At the GW (G₀W₀@PBE) level, 2H-SiC (+1.5% shear, axes [1-100] and [0001]) shows a calculated smallest direct gap of 4.988 eV. As measured, unstrained SiC (cubic, F-43m) has a smallest direct gap of 6.0 eV (300 K).
At the DFT-PBE level, NiCoMnGe (F-43m) (remark: without LO-TO splitting) shows a top optical phonon of 251 cm⁻¹.
According to DFT-PBE, Ni₂Co₂GeSi₃ (Pm) has a density of states within about 0.2 eV of the Fermi level of 0.391 states/eV per atom.
According to DFT-PBE, SnGe2SiO8 (P3) (at 15 GPa) has a volume of 15.1 Å³ per atom.
According to DFT-r2SCAN, ZnCd₂MgTe₄ (Pm) (P = 3 GPa) has a hole mass (harmonic mean over directions) of 0.285 m_e.
According to PET-OMat-S+D3(BJ) (machine-learned potential), 1T-HfS₂ (P-3m1) has a volume of 21.5 Å³ per atom.
According to DFT-PBE, ZnMn₄O₈ (C2/m) (+1.6% equibiaxial strain in (001)) has a net moment of 0.15 μB per atom.
According to DFT-PBEsol, PbSi₃C₄ (Cm) (keeping the SnSi₃C₄ lattice) has a calculated smallest direct gap of 1.684 eV.
According to MACE-MPA-0 (machine-learned potential), PtSb₂ (Pa-3) (keeping the AuSb₂ lattice) has a lowest optical phonon at the zone centre (negative if imaginary) of 62.73 cm⁻¹.
According to DFT-PBEsol, Li3AgH4 (R-3m) has an energy of formation of -0.26 eV per atom.
According to DFT-r2SCAN, AgBaF3 (Pm-3m) has a volume of 18.5 Å³ per atom.
At the HSE06@PBE level, pyrargyrite (Ag₃SbS₃) (+2.4% equibiaxial strain in (0001)) shows a calculated smallest direct gap of 1.784 eV.
At the DFT-r2SCAN level, ilmenite-type MnGeO₃ (P = 20 GPa) shows a volume of 9.6 Å³ per atom. In experiments on MnGeO3 (Pbca) at ambient pressure, the volume is 12.20 Å³/atom (diffraction).
According to LAK, NiNaSe₂ (C2/c) has a calculated band gap of 0.00 eV.
At the PBE+D3(BJ) level, ReMo₂WS₈ (P3m1) (+0.5% equibiaxial strain in (0001)) shows a strain normal to the (0001) plane of -0.238 %.
According to HSE06@PBE, MoWO₆ (Pmm2) (-1.2% equibiaxial strain in (001)) has a calculated band gap of 1.84 eV.
At the DFT-PBEsol level, Ru₄N (Pm-3m) shows a volume of 12.3 Å³ per atom.
According to Buckingham (force field), rutile (TiO₂) (uniaxial strain ∥ [001]: -1%) (remark: without LO-TO splitting) has a top optical phonon of 871 cm⁻¹. In experiments on unstrained TiO2 (rutile, P42/mnm), the highest zone-centre phonon is 24.78 THz, or 826.6 cm⁻¹ (B2g mode, Raman scattering).
According to DFT-PBE, Hg5Sn (R32) has a lattice constant a of 5.914 Å, a lattice constant c of 15.91 Å, a density of 11.59 g/cm³, a mean distance to the nearest neighbour of 3.260 Å, a shortest distance from Hg to its first shell of neighbours of 3.255 Å and a longest distance from Hg to its first shell of neighbours of 3.532 Å.
At the DFT-r2SCAN level, Ni₂CoHf₂Si₄ (Imm2) shows a volume of 15.3 Å³ per atom.
At the PBE+D3(BJ) level, NbW2MoSe8 (Pmm2) (-2.25% biaxial strain in the (010) plane) shows a lattice constant a of 3.243 Å, a lattice constant b of 12.75 Å, a lattice constant c of 5.618 Å, a density of 8.494 g/cm³, a mean distance to the nearest neighbour of 2.528 Å and a shortest distance from Mo to its first shell of neighbours of 2.522 Å.
According to PET-OMat-S (machine-learned potential), a 2D sheet of MoTe₂ (biaxial strain ε∥ = +1.5%) has an energy relative to the unstrained cell of 5.227 meV/atom and a mean in-plane stress, positive in tension of 1.480 N/m.
According to DFT-r2SCAN, LiBO₂ (P2₁/c) has a volume of 9.1 Å³ per atom. In the lab, it shows a volume of 9.26 Å³/atom (diffraction).
According to DFT-r2SCAN, Ga3PAs2 (Cmc21) has a hole mass (harmonic mean over directions) of 0.193 m_e.
According to DFT-PBEsol, InSc₄N₅ (R-3m) has a volume of 11.4 Å³ per atom.
According to DFT-PBEsol, Ba2TiMoO6 (P4/mmm) (-2.4% uniaxial strain along [110]) has a density of states within about 0.2 eV of the Fermi level of 0.240 states/eV per atom, an energy relative to the unstrained cell of 6.854 meV/atom and a uniaxial stress, positive in tension of -6.995 GPa.
At the DFT-PBEsol level, GaN (+1% equibiaxial strain in (0001)) shows a hole mass (harmonic mean over directions) of 0.397 m_e, an energy relative to the unstrained cell of 2.880 meV/atom and a mean in-plane stress, positive in tension of 4.138 GPa. As measured, unstrained GaN (P63mc) has a hole mass of 0.6 m_e (density-of-states).
At the DFT-PBEsol level, GeSnO₄ (P6₃) shows a calculated smallest direct gap of 2.557 eV.
At the DFT-PBE level, Hf3Si3N8 (R3) (on the lattice of Ge3Si3N8) shows a mean distance to the nearest neighbour of 1.843 Å and a mean distance from the Hf site to its 4 nearest neighbours of 2.070 Å.
At the EAM (force field) level, Pt₃Co₃Fe₂ (R-3m) (remark: without LO-TO splitting) shows a top optical phonon of 278 cm⁻¹.
At the GFN1-xTB (tight binding) level, VN (P63/mmc) (-1% biaxial strain in the (0001) plane) shows a volume of 7.6 Å³ per atom. As measured, unstrained VN (Fm-3m) has a volume of 8.79 Å³/atom (diffraction).
At the DFT-PBE level, MgPt2 (Fd-3m) shows a density of 13.05 g/cm³, a mean distance to the nearest neighbour of 2.804 Å, a lattice constant a of 7.500 Å and a mean distance from the Mg site to its 16 nearest neighbours of 3.144 Å.